Calculated properties

Compound  Space group  Case  Method  Remark  Result  expt.
VPtS4  P2/m, no. 10  -  PBE+D3(BJ)  -  lowest optical-branch frequency at the BZ center (negative for an imaginary mode) -124.1 1/cm  -
Ti2NbN3  Immm, no. 71  -  r2SCAN meta-GGA  -  maximum distance from Nb to its first-shell neighbors 2.203 Å  -
tausonite (strontium titanate)  -  +0.75% uniaxial strain along [111]  MACE-MPA-0 (machine-learned potential)  -  average volume per atom 12.3 Å³/atom  unstrained SrTiO3 (Pm-3m): volume 11.85 Å³/atom (diffraction)
hcp Ni  P63/mmc  at 4.5 GPa  WC  doubtful  average electron speed at the Fermi level 2.020 10⁵ m/s  -
HfZrSn4S12  -  sheet  DFT (PBE)  -  lattice constant a 7.361 Å; b-axis lattice constant 9.815 Å; nearest-neighbor distance averaged over all atoms 2.574 Å; geometric thickness (center to center of the outermost atoms) 2.971 Å; min. Hf–1NN distance 2.559 Å; maximum distance from Hf to its first-shell neighbors 2.603 Å  -
bismuth sulfide (Bi2S3)  -  2D form, on the lattice of Bi2Se3  PBEsol+D3(BJ)  -  ionization potential 6.39 eV  -
Y2Ni2SiTe  R3m  -  DFT-LDA  -  lattice constant a 4.287 Å; unit cell dimension c 21.30 Å; density 6.627 g/cm^3; nearest-neighbor distance averaged over all atoms 2.563 Å; min. Y–1NN distance 2.454 Å; maximum distance from Y to its first-shell neighbors 3.135 Å  -
alpha-silicon nitride  -  -  DFT (PBE)  -  direction-averaged hole mass mh (harmonic mean) 1.377 m_0  -